Ge2COS (space group #9), -1.5% biaxial strain in the (001) plane by PBE → me* 0.38 m_0
hexagonal-diamond germanium by PBEsol (remark: without LO-TO splitting) → highest-frequency Γ mode without LO–TO splitting 288 cm-1; vs experiment: highest zone-centre phonon = 299 cm⁻¹ (4-layer polytype, powder, Raman)
CaCuP (space group #194), +3% uniaxial strain along [0001] by r2SCAN → density of states within about 0.2 eV of the Fermi energy 0.142 states/eV per atom, strain energy 4.943 meV/atom, applied uniaxial stress (σ > 0 for tension) 2.852 GPa
rocksalt zirconium nitride (space group #225) by RPBE (remark: without LO-TO splitting) → highest-frequency Γ mode without LO–TO splitting 465 cm-1
Pd2TeSeS2 (space group P21), at 8 GPa by rVV10 → density of states within about 0.4 eV of the Fermi energy 0.548 states/eV per atom
GeTiO3, sheet by PBE → calculated band-gap energy 1.80 eV
Mn3InC (space group Pm-3m) by PBEsol → crystal density 8.423 g/cm³, average nearest-neighbor distance 2.090 Å, lattice parameter along the a axis 3.860 Å, mean Mn-site bond distance (CN = 2) 1.930 Å; vs experiment: a = 3.997 Å (room-temperature powder XRD)
ScGa2AlN4 (space group P3m1) by r2SCAN (remark: doubtful: it includes the strain energy of another functional's geometry) → formation energy -1.12 eV atom⁻¹
Pt (space group Fm-3m) by CHGNet 0.3.0 (machine-learned potential) → polycrystalline shear modulus in the Voigt-Reuss-Hill approximation 27.42 GPa, E_VRH 79.19 GPa, Voigt-Reuss-Hill Poisson ratio ν_VRH 0.444, polycrystalline P-wave velocity 3.640 km/s, isotropic aggregate VS 1.153 km/s, Debye characteristic temperature from elastic data 156.1 K; vs experiment: shear modulus = 61 GPa (fcc), Young's modulus = 172 GPa (293 K), Poisson's ratio = 0.38 (fcc), longitudinal speed of sound = 4152 m/s, or 4.152 km/s (polycrystal), transverse speed of sound = 1.67 km/s (298 K), Debye temperature = 240 K (low-temperature value)
chalcopyrite zinc germanium arsenide by PBEsol → lattice parameter along the a axis 5.661 Å, c-axis lattice parameter 11.20 Å, crystal density 5.327 g/cm³, average nearest-neighbor distance 2.440 Å; vs experiment: a = 5.672, c = 11.153 Å (chalcopyrite, 298 K), density = 5.32 g/cm³ (chalcopyrite)
SrSnO2 (space group #11) by LDA → isotropic aggregate VS 1.732 km/s, Debye characteristic temperature from elastic data 217.3 K
ordered Sc0.8In0.2N (space group #166), +3% biaxial strain in the (0001) plane by r2SCAN → volume per atom 12.2 A^3/atom
ordered W0.5Mo0.5Ru3 (space group #187) by MACE-MPA-0 (machine-learned potential) (remark: without LO-TO splitting) → highest-frequency Γ mode without LO–TO splitting 193 cm-1
ordered SnSe0.25S0.25Te0.5 (space group #10) by PBE (remark: doubtful: it includes the strain energy of another functional's geometry) → formation energy -0.33 eV atom⁻¹
TiVO3 (space group R3c), -2.4% biaxial strain in the (11-20) plane by PET-OMat-S+D3(BJ) (machine-learned potential) → volume per atom 10.4 A^3/atom
ordered In0.5Al0.5Sb (space group #156), +1.5% uniaxial strain along [11-20] by LDA (remark: doubtful: the gap is so narrow that the bands may be crossed or inverted) → calculated smallest direct gap 0.101 eV